Simulation summary

Calculations on hexagonal CsCdBr3 with HSE06@PBE yield a calculated largest gap near EF of 4.030 eV and a calculated energy separation between the highest filled and lowest empty states of 4.030 eV. Measurements on it find an optical gap of 4.1 eV (experimental value quoted from earlier work).